Computed values

ScLa3 (space group Pm-3m, #221) by linear response in PBEsol → electron-phonon coupling λ 0.98
SbOI (space group P21, #4) by DFT (r2SCAN) → volume 30.9 Å³/atom
Hg3SbS4Cl (space group P63mc, #186) by DD-RSH-CAM with spin-orbit coupling → calculated band gap 2.49 eV
Sc2O (space group I41/amd, #141) by DFT (r2SCAN) → phonon-limited resistivity at 300 K along the best direction in r2SCAN 40.09 μΩ cm
NbTaTe2I2 (space group Cm, #8), gap: own, wavelength: 1385, thickness: 500 by r2SCAN+rVV10 with independent particles and r2SCAN+rVV10's gap, where absorption reaches 1 per μm (remark: by direct transitions alone, 0.05 eV above the indirect gap) → photon energy at which absorption reaches 1 per μm 0.64 eV
Sb2AsO8P (space group P21/m, #11) by r2SCAN, averaged at 300 K → mean hole mass 1.07 mₑ
brannerite-type V2MgO6 (space group C2/m, #12), temperature: 600 by Boltzmann equation in r2SCAN → mean lattice thermal conductivity in r2SCAN at 600 K 3.2 W/(m K), lattice thermal conductivity in its worst direction at 600 K by the Boltzmann equation in r2SCAN 2.21 W/(m K), ratio of the best direction's lattice thermal conductivity to the worst's at 600 K by the Boltzmann equation in r2SCAN 2.02, mean width of the phonons, as a share of their frequency, at 600 K by the Boltzmann equation in r2SCAN 7.3 %, share of the lattice thermal conductivity that is tunnelling between modes at 600 K by the Boltzmann equation in r2SCAN 25 %
delafossite LaCuO2 (space group R-3m) by DFT (r2SCAN) → density 5.38 g/cm³, energy above competing phases 19 meV/atom, cohesive energy 5.87 eV/atom
Hg2Y (space group P6/mmm, #191) by DFT (r2SCAN) → density 11.38 g/cm³, energy above competing phases 8 meV/atom, cohesive energy 2.18 eV/atom, states at Fermi level 0.52 per eV per atom
YTl2LiCl6 (space group Fm-3m, #225) by DFT (r2SCAN) → electronic permittivity 3.43, lowest optical vibration at Γ -54 cm⁻¹, highest vibration at Γ, with the longitudinal shift 314 cm⁻¹
ReRbO4 (space group I-42m, #121) by DFT (r2SCAN) → static dielectric constant 3.9
GeSiAs2Se2 (space group Pnna, #52) by r2SCAN+rVV10 → volume 25.1 Å³/atom
Ga4V (space group Im-3m, #229) by DFT-PBEsol → volume 18.7 Å³/atom
Cd2SrAs2 (space group P-3m1, #164) by hybrid DFT (HSE06) → calculated band gap 0.93 eV
RuAsTe (space group P21/c) by DFT (r2SCAN) (remark: without LO-TO splitting) → highest zone-center phonon frequency 264 cm-1
TiSb2 (space group I4/mcm, #140) by DFT (r2SCAN) → formation energy -0.42 eV/atom
Fe2ThB6 (space group Immm, #71) by DFT (r2SCAN) → density 8.09 g/cm³, energy above competing phases 74 meV/atom, cohesive energy 6.27 eV/atom, states at Fermi level 0.23 per eV per atom
In2DyLiF6 (space group R3m, #160) by DFT (r2SCAN) → density 5.42 g/cm³
Li2Ca4Si2O9 (space group I-42m) by DFT (r2SCAN) → volume 12.0 Å³/atom
NaLi6TaO6 (space group R-3m) by DFT (r2SCAN) → volume 9.7 Å³/atom
PaNiTl (space group F-43m) by DFT (r2SCAN) → net magnetic moment 0.00 μB/atom
beta-Ga2Se3 (space group Cc) by GW (G₀W₀@r2SCAN) → calculated band gap 2.45 eV; vs observed: band gap 1.96 eV (β, 300 K, indirect, electroabsorption)
BeTeO4 (space group C2221, #20) by DFT (r2SCAN) → formation energy -1.47 eV/atom
AlLiSiS4 (space group P222, #16), wavelength: 1064 by crystal optics for second-harmonic generation (r2SCAN's bands, shifted to HSE06's gap) → walk-off of the best phase-matched direction at 1064 nm 1.3 degrees, birefringence at 1064 nm 0.063, shortest phase-matched harmonic 490 nm
KCl3 (space group P21) by r2SCAN+rVV10 → density 2.20 g/cm³, energy above competing phases 21 meV/atom, cohesive energy 2.48 eV/atom
BiThPo (space group Pnma, #62) by r2SCAN+rVV10 → volume 32.8 Å³/atom
IrTh3C (space group Cmcm, #63) by DFT (r2SCAN) → calculated band gap 0.00 eV
YNiSi (space group Pnma) by r2SCAN, from the optical spectrum → plasma energy of the free electrons 3.47 eV
CsCd(NO2)3 (space group R3) by DFT (r2SCAN) → formation energy -0.71 eV/atom
bertrandite Be4Si2O9H2 by r2SCAN+rVV10 → volume 8.8 Å³/atom; vs observed: volume 8.94 Å³/atom (diffraction)
SbAsF6 (space group Fdd2, #43) by DFT-PBEsol → largest longitudinal piezoelectric stress coefficient 1.18 C/m², largest longitudinal piezoelectric strain coefficient 53.6 pC/N, largest longitudinal piezoelectric voltage coefficient 506.2 mV m/N, largest piezoelectric shear coefficient 99.0 pC/N, largest coupling of a longitudinal thickness vibration 37.5 %, least principal strain coefficient in a field along the polar axis -37.6 pC/N
LuBaLiF6 (space group P312, #149) by r2SCAN, of the electrons alone, at long wavelengths → refractive index 1.451, birefringence 0.005